DFT results

## Al₂Ti₈C₃N₃ (P3m1, No. 156)
DFT-PBE results
lattice parameter a: 3.040 Å
unit-cell parameter c: 23.49 Å
ρ: 4.549 g/cm^3
mean distance to the closest neighbouring atom: 2.199 Å
average bond length from Al to its 12 closest atoms: 2.953 Å

## MgAl2 (Cmcm), (100) surface, 6.2 Å film
DFT (LDA) results
remark: doubtful: it includes the strain energy of another functional's geometry
E_surf: 1.09 J m-2

## VSe₂ (vanadium diselenide) (P-3m1, No. 164), two-dimensional crystal, 1-layer
DFT (LDA) results
remark: not the ground state
WF: 5.31 eV
observed: VSe2 (P-3m1): work function = 5 eV (film, 1 layer, 300 K, synchrotron photoemission)

## HAlSe₂ (Pnma, No. 62)
B3LYP results
theoretical largest Eg near the Fermi energy: 3.529 eV
theoretical energy separation between the highest filled and lowest empty states: 3.529 eV

## (10-11) R8 silicon surface (R-3, No. 148), H-terminated 10.5 Å slab
DFT-PBE results
E_surf with the bulk solid and H₂ molecules as reference states: 0.110 J m-2

## Sn₆CuAu₅ (R-3, No. 148), neutral Au vacancy (V_Au) (site 3 of 3), 24-atom supercell
DFT (r2SCAN) results
electronic density of states near the Fermi level (within about 0.4 eV): 0.349 states/eV per atom

## (110) Ti₃HfN₄ surface (P4/mmm, No. 123), 4.3 Å thick layer
DFT-PBE results
theoretical band-gap energy: 0.00 eV

## r-boron nitride (R3m, No. 160), two-dimensional crystal, 3 ML
r2SCAN+rVV10 results
remark: doubtful
conduction band minimum below the vacuum level: 1.06 eV
observed: BN (cubic, F-43m): electron affinity = -0.3 eV

## Ag (silver), (10-10)-oriented film, ca. 10 Å thick, outermost silver exchanged for palladium
DFT-PBEsol results
remark: doubtful
mean distance to the closest neighbouring atom: 2.730 Å
z_max − z_min of the atomic positions: 7.335 Å
substituent–host nearest-neighbor distance in the film: 2.696 Å

## MoWS₂Te₂ (Cm, No. 8)
DFT (LDA) results
orientationally averaged effective hole mass (harmonic average): 1.358 m₀

## (110) rock-salt sodium chloride surface (Fm-3m, No. 225), 16.1 Å thick layer
MS2 results
conduction band minimum below the vacuum level: 1.61 eV
observed: NaCl (Fm-3m): electron affinity = 0.5 eV

## (010) ZnPtCa₂ surface (Amm2, No. 38), 8.5 Å thick layer
DFT-PBE results
E_surf: 0.69 J m-2

## WMo3S5Se3 (Pm), neutral S vacancy (site 3 of 5), 24-atom cell, from the pure elements
DFT-PBEsol results
remark: doubtful: it includes the strain energy of another functional's geometry
E_form: 3.41 eV

## In₂AlP₂As (Cm, No. 8)
DFT-PBEsol results
mean atomic volume: 24.4 Å³ per atom

## TiSnSe4 (Imma), (110) surface, 8.0 Å film
DFT-PBE results
valence band maximum below the vacuum level: 5.78 eV

## Sn₂NiCo₂S₂ (C2/m, No. 12)
DFT-PBEsol results
net magnetization: 0.02 μ_B/atom

## MoW₂NbS₈ (Pmm2, No. 25), neutral S vacancy (V_S) (site 4 of 4), 24-atom supercell
DFT-PBE results
remark: doubtful
electronic density of states near the Fermi level (within about 0.4 eV): 0.280 states/eV per atom

## MgSiN2 (P3m1)
DFT-PBEsol results
lattice parameter a: 3.084 Å
unit-cell parameter c: 5.272 Å
ρ: 3.075 g/cm^3
mean distance to the closest neighbouring atom: 1.783 Å
mean nearest-neighbour distance of Si: 1.640 Å
observed: MgSiN2 (Pna21): density = 3140 kg/m³, or 3.14 g/cm³ (ceramic, 300 K)

## O3-type NaCrS2 (R-3m), P substituting for S, 1 in 14
DFT-PBEsol results
total magnetization of the cell: 20 μ_B
max. atomic spin moment ms: 2.653 μ_B

## SnSSe (C2, No. 5), Ti-on-Sn substitution (Ti_Sn) (next to 2 S and 4 Se), on 1 of 8 sublattice sites
PBE0 results
theoretical largest Eg near the Fermi energy: 1.805 eV
theoretical energy separation between the highest filled and lowest empty states: 1.805 eV
observed: SnSSe (alloy, P-3m1): band gap = 1.59 eV (nanostructure, diffuse reflectance)

## 6H-SiC (P63mc), Al substituting for Si (site 2 of 3), 1 in 24
DFT-PBE results
lattice parameter a: 3.105 Å
unit-cell parameter c: 15.29 Å
mean distance between the dopant and its 4 nearest neighbours: 1.989 Å
change in average atomic volume: 0.672 %

## L12 Pt₃Mn, neutral Pt vacancy (V_Pt), 32-atom supercell
PW91 results
remark: doubtful
total magnetization of the cell: 33.22 μ_B

## SnTiSr₂O₆ (I4/m, No. 87), neutral Sr vacancy (V_Sr), 30-atom supercell
r2SCAN+D3(BJ) results
remark: doubtful
total magnetization of the cell: 2 μ_B

## Ga₄CdMgO₈ (F-43m, No. 216), neutral O vacancy (V_O) (next to 1 Cd and 3 Ga), 28 atoms per supercell, pure elements as reference
PBE+D3(BJ) results
remark: doubtful: it includes the strain energy of another functional's geometry
E_form: 3.92 eV

## (11-20) HfTiCN surface (R3m, No. 160), 6.3 Å thick layer
MACE-MPA-0 (machine-learned potential) results
E_surf: 2.90 J m-2

## ilmenite-type zinc metastannate (R-3, No. 148)
DFT-PBE results
ρ: 6.516 g/cm^3
mean distance to the closest neighbouring atom: 2.055 Å
lattice parameter a: 5.361 Å
unit-cell parameter c: 14.26 Å
average bond length from Sn to its 6 closest atoms: 2.101 Å
observed: a = 5.284, c = 14.091 Å (ilmenite, powder X-ray diffraction)

## Al₅P₂As₃ (Cm, No. 8)
DFT-PBEsol results
lattice parameter a: 13.12 Å
unit-cell edge length b: 3.958 Å
unit-cell parameter c: 9.690 Å
ρ: 3.198 g/cm^3
mean distance to the closest neighbouring atom: 2.397 Å
interaxial angle β in the conventional cell: 119.5 degrees

## RuCo₃ (Pm-3m, No. 221)
PET-OMat-S (machine-learned potential) results
transverse elastic wave velocity in the polycrystal: 3.265 km/s
Debye temperature ΘD from the average sound velocity: 472.2 K

## PbZnO₂, two-dimensional crystal
DFT-PBE results
remark: doubtful
conduction band minimum below the vacuum level: 2.22 eV

## (100) NiFeB₂ surface (Pmn2₁, No. 31), 4.6 Å thick layer
DFT-PBE results
remark: doubtful: it includes the strain energy of another functional's geometry
E_surf: 2.96 J m-2

## Mg6S2Se3Te (Pm)
DFT-PBEsol results
orientationally averaged effective hole mass (harmonic average): 0.528 m₀

## (10-10) AlInCu₂O₄ surface (P-3m1, No. 164), 8.0 Å thick layer
DFT-PBEsol results
theoretical band-gap energy: 0.45 eV